DFT results

- monoclinic Zn3Sn2Te5 (C2/m): DFT-PBEsol average volume per atom 25.8 Å^3/atom
- α-B (R-3m), -1.6% biaxial strain in the (10-10) plane: DFT-PBEsol average volume per atom 7.0 Å^3/atom; vs lab value: unstrained B (R-3m): volume 7.32 Å³/atom (diffraction)
- rhombohedral ScBiAl2O6 (R3), (0001) plane strained biaxially by +1%: DFT-PBE average volume per atom 10.9 Å^3/atom
- monoclinic InAlN2 (Cm), -0.75% [010] uniaxial strain: DFT-PBEsol average volume per atom 12.8 Å^3/atom
- La2SnN2S2 (P-6m2), at 1 GPa: DFT-PBE average volume per atom 20.7 Å^3/atom
- hexagonal SbVC2 (P63mc): DFT-PBE average volume per atom 14.1 Å^3/atom
- ScBiFe2O6 (R3), spins ferromagnetic: DFT (LDA) average volume per atom 10.6 Å^3/atom
- orthorhombic Al5NP4 (Imm2), -1.6% [010] uniaxial strain: DFT-PBE average volume per atom 18.2 Å^3/atom
- monoclinic Sn3Ge5 (Cm): GFN1-xTB (tight binding) average volume per atom 27.3 Å^3/atom
- rhombohedral CuAlTi2O6 (R3), (0001) plane strained biaxially by -1.2%: rigid-ion Morse (force field) average volume per atom 9.3 Å^3/atom
- 4H-SiC (P63mc), (0001) plane strained biaxially by +2%: GFN1-xTB (tight binding) average volume per atom 11.7 Å^3/atom; vs lab value: unstrained SiC (R3m): volume 10.33 Å³/atom (diffraction)
- rhombohedral InGaPAs (R3m), (0001) plane strained biaxially by +0.75%: DFT (LDA) average volume per atom 23.7 Å^3/atom